Computed values

When ordered Cs0.5Rb1.5AuBi (Pm) is calculated with mBEEF, the volume per atom is 42.8 Å³ per atom.

When Sc2Sr3O5S (P4/mmm) is calculated with r2SCAN+D3(BJ), the volume per atom is 16.0 Å³ per atom.

We ran DFT (PBEsol) on AlV2 (I4/mmm) and found that its volume per atom is 13.8 Å³ per atom.

We ran r2SCAN meta-GGA on AuBiO4 (I-4) and found that its average electron effective mass is 0.54 m_e.

When In4GaSb5 (R3m) is calculated with TM (remark: doubtful: the cell isn't fully relaxed), the formation enthalpy is -0.02 eV atom⁻¹.

In the lab, unstrained GeBi4Te7 (layered, alternating Bi2Te3 quintuple and GeBi2Te4 septuple layers, PbBi4Te7 type, P-3m1) shows a band gap of 0.17 eV (single crystal, 23 K, ARPES). When GeBi4Te7 (P-3m1) (ε_[11-20] = -1.6%, uniaxial) is calculated with GW (G0W0 from PBEsol), the calculated bandgap is 0.81 eV.

When Ga2InPSb2 (Cm) is calculated with r2SCAN meta-GGA, the lowest ω_opt(Γ) (< 0 if imaginary) is 48.98 cm⁻¹, the average lattice thermal conductivity at 300 K is 13.59 W m-1 K-1 and the lattice thermal conductivity (κxx + κyy + κzz)/3 at 300 K with one isotope per element is 13.76 W m-1 K-1.

When MoBaAsO6 (P312) is calculated with LAK (remark: doubtful: it includes the strain energy of another functional's geometry), the formation enthalpy is -2.25 eV atom⁻¹.

When magnesium hafnate (R-3) is calculated with DFT (PBEsol), the orientationally averaged electronic relative permittivity εr,∞ is 4.016, the static refractive index n(0) averaged over directions is 2.004 and the birefringence Δn (ne − no) is -0.151.

We ran HSE06 hybrid DFT on Ti2W5 (R-3m) and found that its calculated bandgap is 0.00 eV.

We ran r2SCAN0 on gamma-cesium lead iodide (Pnma) (ε_[100] = -0.8%, uniaxial) and found that its calculated bandgap is 4.09 eV.

When PbSn4SeTe4 (Cm) is calculated with optB88-vdW (remark: doubtful: it includes the strain energy of another functional's geometry), the formation enthalpy is -0.37 eV atom⁻¹.